Simulation summary

1. hexagonal Co6MgSi6 in P6/mmm: PET-OMat-S (machine-learned potential) atomic volume 11.9 Å³ per atom
2. monoclinic Sn2Au3Pd in C2/m, +1.5% biaxial strain in the (001) plane: PET-MAD-S 1.6 (machine-learned potential) atomic volume 20.6 Å³ per atom
3. tetragonal Co2Tm5Sb in I4/mcm: DFT-PBE atomic volume 23.3 Å³ per atom
4. MnP-type CrP in Pnma, -1.5% biaxial strain in the (100) plane: RPBE atomic volume 12.2 Å³ per atom; vs observed: unstrained CrP (Pnma): volume 12.47 Å³/atom (diffraction)
5. SrAgAs in P63/mmc, +2.4% uniaxial strain along [1-100]: DFT-r2SCAN atomic volume 25.2 Å³ per atom; vs observed: unstrained SrAgAs (P63/mmc): volume 24.55 Å³/atom (diffraction)
6. tetragonal HfTiSr2O6 in P4/mmm: DFT (LDA) atomic volume 12.5 Å³ per atom
7. wurtzite indium arsenide: PET-OMat-S+D3(BJ) (machine-learned potential) atomic volume 28.6 Å³ per atom; vs observed: InAs (F-43m): volume 27.79 Å³/atom (diffraction)
8. rhombohedral NbTa6C7 in R-3m, +2% biaxial strain in the (0001) plane: SCAN atomic volume 11.3 Å³ per atom
9. In5N2As3 in R3m, -0.8% uniaxial strain along [0001]: DFT-PBEsol atomic volume 22.6 Å³ per atom
10. Na3CrO3 in P213: PBE+U atomic volume 17.4 Å³ per atom
11. orthorhombic CdCa2Ge in Fmmm: PBE+D3 atomic volume 24.8 Å³ per atom
12. tetragonal InAg in P4/mmm, +3.6% biaxial strain in the (001) plane: r2SCAN+D4 atomic volume 20.7 Å³ per atom
13. trigonal SrAs2O6 in P-31m, at 4 GPa: DFT (LDA) atomic volume 11.9 Å³ per atom
14. trigonal Sn2K2AsSb in P3m1, -2% uniaxial strain along [1-100]: DFT-PBE atomic volume 35.0 Å³ per atom
15. tetragonal zirconium titanate in I-4m2, +1.5% uniaxial strain along [001]: DFT-PBE atomic volume 13.2 Å³ per atom
16. rhombohedral In5P4As in R3m, -1.5% biaxial strain in the (0001) plane: DFT-PBE atomic volume 26.5 Å³ per atom
17. hexagonal Na6PBi in P-6m2, +1.5% biaxial strain in the (0001) plane: RPBE atomic volume 29.8 Å³ per atom
18. monoclinic Sn2GeSi3N8 in Pm, -3% biaxial strain in the (010) plane: DFT-PBE atomic volume 12.2 Å³ per atom
19. monoclinic AlGaIn2O6 in Cm: DFT-PBEsol atomic volume 11.6 Å³ per atom
20. rhombohedral BiSn6As3 in R-3m: PET-OMat-S (machine-learned potential) atomic volume 33.3 Å³ per atom
21. orthorhombic VTiW2O8 in Immm: PET-OMat-S (machine-learned potential) (remark: not the ground state; doubtful: it relaxed to a cell whose proportions differ from the given one's by over 8%) atomic volume 11.5 Å³ per atom
22. tetragonal CdPbSe2 in I4/mcm: DFT-PBE atomic volume 25.9 Å³ per atom
23. rhombohedral Zr2Hf2CN2 in R3m, +0.75% biaxial strain in the (0001) plane: DFT-PBE atomic volume 14.0 Å³ per atom
24. tetradymite-type Sb2SeTe2, +2.25% uniaxial strain along [11-20]: PBE+D4 atomic volume 30.4 Å³ per atom; vs observed: unstrained Sb2SeTe2 (R-3m): volume 30.32 Å³/atom (302 K, diffraction)
25. hexagonal ScInO2 in P6_3/mmc: DFT-PBEsol atomic volume 14.2 Å³ per atom
26. monoclinic Mo2NbZr3N6 in Cm, +1% biaxial strain in the (010) plane: DFT-PBEsol atomic volume 11.3 Å³ per atom
27. orthorhombic FeVZr in Amm2: DFT-PBE atomic volume 15.3 Å³ per atom
28. B5AlN6 in R3: MACE-MPA-0 (machine-learned potential) atomic volume 6.6 Å³ per atom
29. CuIn2SnO6 in P-6m2, at 20 GPa: DFT-PBEsol atomic volume 11.3 Å³ per atom
30. zinc-blende CdSe in F-43m: DFT (LDA) atomic volume 27.2 Å³ per atom; vs observed: CdSe (P63mc): volume 28.05 Å³/atom (diffraction)
31. TaReS2Te2 in Imm2: DFT-r2SCAN atomic volume 23.1 Å³ per atom
32. SiGe3 in P3m1: DFT-r2SCAN atomic volume 22.0 Å³ per atom